r2SCAN predicts that tetragonal UAsSe [P4/nmm] has a mean atomic volume of 23.1 Å^3/atom. As measured, it has a volume of 22.11 Å³/atom (diffraction).

r2SCAN+rVV10 predicts that tetragonal MoOCl3 (molybdenum trichloride oxide) [P42nm] has a mean atomic volume of 22.2 Å^3/atom.

r2SCAN predicts that tetragonal Fe5Al4 [I4/mmm] (NSP calculation) has a mean atomic volume of 11.9 Å^3/atom.

PBE gives monoclinic WNi2Os3 [P21/m] (NSP calculation) a mean atomic volume of 13.4 Å^3/atom.

r2SCAN predicts that rhombohedral Fe3Co [R-3m] has a mean atomic volume of 11.5 Å^3/atom.

r2SCAN+U predicts that monoclinic Cs2KCo2O5 [Cm] has a mean atomic volume of 23.2 Å^3/atom.

rev-vdW-DF2 gives Ti2CCl2 [P-3m1] a mean atomic volume of 15.4 Å^3/atom.

r2SCAN+rVV10 gives rhombohedral RaPtI6 [R-3] a mean atomic volume of 41.1 Å^3/atom.